Crystal, Space group, Case, Method, Remark, Result, observed
Bi2TaNbO8, Pm, "+3% uniaxial strain along [100], other dimensions held", PBEsol, -, theoretical direct band gap 2.602 eV, -
ordered In0.5Al0.5N, "P3m1, #156", -, PBE, -, theoretical energy gap 0.9 eV, "In0.5Al0.5N (alloy, wurtzite, P63mc): optical gap 2.56 eV (film, sputtered on sapphire, degenerate n-type 10^20-10^21 cm-3, Burstein-Moss shifted)"
wurtzite indium antimonide, "P63mc, #186", -1% biaxial strain parallel to (0001), TPSS, -, atomic volume 35 Å3/atom, unstrained InSb (F-43m): volume 33.98 Å³/atom (diffraction)
Ba2ZrPbO6, "Fm-3m, #225", +1% biaxial strain parallel to (111), PBEsol, -, strain energy 2.146 meV/atom; direction-averaged in-plane stress σ_ip (positive for tension) 2.499 GPa, -
Pb2Zn3P2O2, "I4/mmm, #139", uniaxial [100] strain of -3.6%, PET-OMat-S+D3(BJ) (machine-learned potential), -, atomic volume 16 Å3/atom, -
GeBi4Te7, "P-3m1, #164", at 4 GPa, rVV10, -, atomic volume 32 Å3/atom, -
SnZnO2, P4/nmm, -, LDA, without LO-TO splitting, highest Γ-point phonon frequency 604 1/cm, -
GdFeGa2, "Cmmm, #65", -, PET-OMat-S (machine-learned potential), -, enthalpy of formation -0.4 eV per atom, -
BaCd2CSe, P3m1, -, PBE, -, lowest q = 0 optical phonon frequency ν_opt (minus sign if imaginary) 67.82 1/cm, -
ordered Ta0.5Nb0.5N, "C2, #5", +1% biaxial strain parallel to (010), PBE, -, density of states within about 0.4 eV of the Fermi energy 0.135 states/eV per atom; strain energy 4.115 meV/atom; direction-averaged in-plane stress σ_ip (positive for tension) 5.735 GPa, -
MgCdZn2O4, "P3m1, #156", "P3m1 ordering, 20% unlike pairs", PBEsol, -, atomic volume 13 Å3/atom, -
barium yttrium tantalate, "Fm-3m, #225", uniaxial [110] strain of +2%, HSE06@PBE, -, theoretical energy gap 5.0 eV, "unstrained Ba2YTaO6 (Fm-3m): band gap 4.6 eV (powder, diffuse reflectance)"
body-centered cubic barium, -, -, rSCAN, -, atomic volume 66 Å3/atom, "volume 63.44 Å³/atom (300 K, diffraction)"
Cu2MnGaSe4, "I-4, #82", -, PBE, -, lattice constant a 5.631 Å; c-axis length 11.37 Å; ρ_calc 5.227 g cm⁻³; nearest-neighbor distance averaged over all atoms 2.435 Å; shortest bond length from Cu to its first coordination sphere 2.423 Å; longest Cu bond length in the first coordination shell 2.426 Å, -
ordered GaP0.5As0.5, "P-4m2, #115", fixed In2PAs cell, GFN1-xTB (tight binding), -, single-crystal elastic constant C44 27.84 GPa; Voigt-Reuss-Hill Poisson ratio ν_VRH 0.148; longitudinal wave speed c_L in a polycrystal 4.058 km s⁻¹; polycrystalline transverse sound velocity 2.608 km s⁻¹; θ_D^el 283.4 K, -
rutile ruthenium dioxide, -, -, SevenNet-0 (machine-learned potential), without LO-TO splitting, highest Γ-point phonon frequency 627 1/cm, "highest zone-centre phonon 716 cm⁻¹ (rutile, single crystal, B2g, highest of Raman-active modes only, Raman scattering)"
VNbO4, P-421m, "-2.4% biaxial strain in the (110) plane, other dimensions held", PBEsol, -, density of states within about 0.4 eV of the Fermi energy 0.369 states/eV per atom; spin polarisation of the electronic states near the Fermi level 57.32 %; maximum site-projected spin moment 1.546 μ_B; strain energy 26.44 meV/atom; direction-averaged in-plane stress σ_ip (positive for tension) -16.85 GPa, -
B1 calcium telluride, -, -, r²SCAN, -, atomic volume 33 Å3/atom, volume 31.93 Å³/atom (diffraction)
ordered W0.5Mo0.5S2, -, "two-dimensional (2D) nanosheet, in-plane ε_xx = ε_yy = +0.75%", HSE06@PBE, -, theoretical energy gap 2.1 eV, -
Sc2GaAlO6, "P-6m2, #187", uniaxial [0001] strain of +1.6%, PBEsol, -, m_e* 0.54 mₑ, -
ordered Ga1.5Al0.5O3, "Cm, #8", -, LDA, doubtful: it includes the strain energy of another functional's geometry, enthalpy of formation -2.5 eV per atom, -
NbWO4, "Cmmm, #65", uniaxial [010] strain of +1.6%, PBE, -, density of states within about 0.2 eV of the Fermi energy 0.475 states/eV per atom, -
FeNiB2, I-4m2, +3.6% biaxial strain in the (100) plane, LDA, -, density of states within about 0.2 eV of the Fermi energy 0.664 states/eV per atom; spin polarisation of the electronic states near the Fermi level -35.42 %; maximum site-projected spin moment 1.189 μ_B, -
monoclinic copper(II) fluoride, -, -, r²SCAN, not the ground state, maximum site-projected spin moment 0.789 μ_B, "ordered moment 0.75 μB (for Cu, at 1.9 K, by neutron diffraction, on a powder)"